Formula, Symmetry, System, lab value, Method, Remark, Result
Mg3As2, Pn-3m, +1.6% biaxial strain in the (001) plane, unstrained Mg3As2 (Pn-3m): volume = 22.70 Å³/atom (diffraction), PET-OMat-S+D3(BJ) (machine-learned potential), -, volume 23 Å³ per atom
CuAu-ordered In0.5Ga0.5Sb, No. 115, -, -, GGA-PBEsol, -, density 5.630 g/cm³; mean distance to the nearest neighbour 2.707 Å; lattice constant a 4.468 Å; lattice constant c 6.325 Å; shortest distance from Ga to another atom 2.676 Å
CoNi2Si6, No. 139, -, -, GGA-PBEsol, -, density of states within about 0.2 eV of the Fermi level 0.163 states/eV per atom
ferroelectric LiTaO3, -, -, band gap = 4.7 eV, HSE06@PBE, -, computed band gap 5.7 eV
Ca4GaSb, No. 166, -, -, optB88-vdW, doubtful: it includes the strain energy of another functional's geometry, formation energy -0.7 eV per atom
ordered Hf0.4Ti0.6O2, No. 12, -, -, GGA-PBEsol, -, formation energy -3.2 eV per atom
BiFeO3, No. 161, (0001)-plane biaxial strain: -1%, "unstrained BiFeO3 (R3c): volume = 12.36 Å³/atom (296 K, diffraction)", GGA-PBEsol, not the ground state, volume 11 Å³ per atom
MgCrPBr, No. 25, -, -, GGA-PBEsol, -, volume 24 Å³ per atom
Hf2NbN3, No. 65, -, -, r²SCAN, -, energy relative to the I4/mmm order 9.115 meV/atom
GeCSi2O8, C2, -, -, MACE-MPA-0 (machine-learned potential), without LO-TO splitting, highest zone-center phonon 1114 cm⁻¹
VWO5, No. 31, (001)-plane biaxial strain: -2.4%, -, LDA, -, magnetic moment 0.1 μB per atom
VZn3, No. 221, -, volume = 14.24 Å³/atom (diffraction), GGA-PBE, -, volume 14 Å³ per atom
GeSi3, P3m1, at 1 GPa, -, GGA-PBEsol, -, lattice constant a 3.857 Å; lattice constant c 6.370 Å; density 3.174 g/cm³; mean distance to the nearest neighbour 2.362 Å; shortest distance from Si to its first shell of neighbours 2.356 Å; longest distance from Si to its first shell of neighbours 2.408 Å
KSbN2O8, No. 148, (0001)-plane biaxial strain: -3%, -, PET-OMat-S (machine-learned potential), -, volume 12 Å³ per atom
Ga8As7P, P3m1, -1.6% biaxial strain in the (0001) plane, -, HSE06@PBE, -, computed smallest direct gap 1.499 eV
CaSn3O4, -, "2D slab, strained +3% along both in-plane axes", -, GGA-PBE, -, "mean in-plane stress, positive in tension 1.393 N/m"
Ba2MgTe3, P-6, -, -, PET-OMat-S (machine-learned potential), -, elastic constant C11 35.42 GPa; elastic constant C12 25.56 GPa; elastic constant C13 9.98 GPa; elastic constant C33 21.80 GPa; elastic constant C44 -3.09 GPa
MgCd3Hg3Te7, No. 160, -, -, RPBE, doubtful: it includes the strain energy of another functional's geometry, formation energy -0.4 eV per atom
Sc2Ru3Cu3C2, No. 115, -, -, GGA-PBE, -, volume 13 Å³ per atom
ordered Mg0.5Zn0.5O, No. 166, [0001] axis strained uniaxially by +4.5%, -, GGA-PBE, -, mean transverse strain -0.873 %
La2AuCuSe4, Pma2, -1.2% biaxial strain in the (001) plane, -, GGA-PBEsol, -, lattice constant a 7.603 Å; lattice constant b 7.498 Å; lattice constant c 6.491 Å; density 7.667 g/cm³; mean distance to the nearest neighbour 2.598 Å; shortest distance from Se to its first shell of neighbours 2.398 Å
Ba2AlSbO6, P4/mmm, -, -, GGA-PBEsol, -, bulk modulus 152 GPa
Ca2ScNbO6, No. 25, -, -, SevenNet-0 (machine-learned potential), -, formation energy -3.0 eV per atom
ordered Mg0.5Hg0.5Se, No. 160, -, -, LDA, -, computed smallest direct gap 0.239 eV
Pb2SnS4, No. 40, -, -, GGA-PBE, -, volume 28 Å³ per atom
Cd3Hg3S5Se, No. 156, (0001)-plane biaxial strain: -1%, -, r²SCAN, -, lattice constant a 4.172 Å; lattice constant c 20.79 Å; density 6.246 g/cm³; mean distance to the nearest neighbour 2.560 Å; shortest distance from S to its first shell of neighbours 2.543 Å; longest distance from S to its first shell of neighbours 2.567 Å
ordered Ta0.5Nb0.5N, No. 25, "Pmm2 ordered phase, 17% dissimilar pairs", -, GGA-PBE, -, density of states within about 0.4 eV of the Fermi level 0.087 states/eV per atom
Mg3Sb2, No. 224, -, Mg3Sb2 (P-3m1): volume = 26.18 Å³/atom (diffraction), MACE-MPA-0 (machine-learned potential), -, volume 30 Å³ per atom
TiGeO4, No. 65, -, -, SCAN, -, formation energy -2.6 eV per atom
GeBi2Se2Te2, -, sheet, -, HSE, -, computed band gap 0.8 eV
h-ZrRuAs, -, -, -, GGA-PBE, -, density of states within about 0.2 eV of the Fermi level 0.640 states/eV per atom
La2TiRuO6, No. 123, -, -, WC, -, density of states within about 0.2 eV of the Fermi level 0.278 states/eV per atom